Simulation summary

Within SevenNet-0 (machine-learned potential), NiPtPb₂ (No. 164) is found to have an E_f of -0.10 eV/atom.

Ti₂SSeTe₂ (No. 6) was studied in optB88-vdW, where its density of states N(E) averaged over approximately E_F ± 0.2 eV equals 0.383 states/eV per atom.

ZrCuAl₂ (No. 123) was studied in hybrid DFT (HSE06), where its density of states N(E) averaged over approximately E_F ± 0.2 eV equals 0.294 states/eV per atom, its mean Fermi velocity ⟨v_F⟩ equals 6.946 10⁵ m/s, its G_H equals 76.45 GPa, its Young's modulus E in the Hill approximation equals 187.3 GPa, its elastic stiffness constant C11 equals 192.6 GPa and its elastic stiffness constant C12 equals 79.08 GPa.

Co₂FeAl (No. 225) (-3% biaxial strain in the (001) plane) was studied in LDA (VWN), where its density of states N(E) averaged over approximately E_F ± 0.2 eV equals 0.541 states/eV per atom, its mean Fermi velocity ⟨v_F⟩ equals 3.506 10⁵ m/s, its spin polarisation in the vicinity of the Fermi level equals -16.61 % and its largest local magnetic moment (spin contribution) equals 2.617 Bohr magnetons. When CoFe0.5Al0.5 (Pm-3m) is measured, the ordered moment is 2.68 μB (film, 10 nm, for Fe, 300 K, XMCD sum rules).

Within DFT (LDA), HfNb3N4 (Pmmm) is found to have an average volume per atom of 10.5 Å³/atom.

BaAg₂Cl₈ (No. 97) was studied in SevenNet-l3i5 (machine-learned potential) (remark: without LO-TO splitting), where its maximum zone-center phonon frequency (no LO-TO splitting) equals 292 cm-1.

Within DFT (PBEsol), K₂Al₂Se₃S (No. 1) is found to have a max. Γ phonon freq. (computed cell) of 475.4 cm-1 and an excess enthalpy over a mechanical mixture of C2 KAlS₂ and C2 KAlSe₂ of 3.928 meV per atom.

Within HSE06+D3(BJ), InGaSe₂I₂ (No. 8) is found to have an E_f of -0.76 eV/atom.

Within DFT (r2SCAN), RbSiH₂ (No. 5) is found to have a total (electronic + ionic) dielectric constant of 5.4.

Li₂GeSSe₂ (No. 36) was studied in PBEsol+D3, where its theoretical E_g equals 1.70 eV.

TiPtSi (No. 216) (+0.5% biaxial strain in the (001) plane) was studied in DFT (PBEsol), where its theoretical minimum direct band gap equals 1.683 eV.

Au₃Pd₂ (No. 139) was studied in DFT (PBEsol), where its K_0 equals 188 GPa.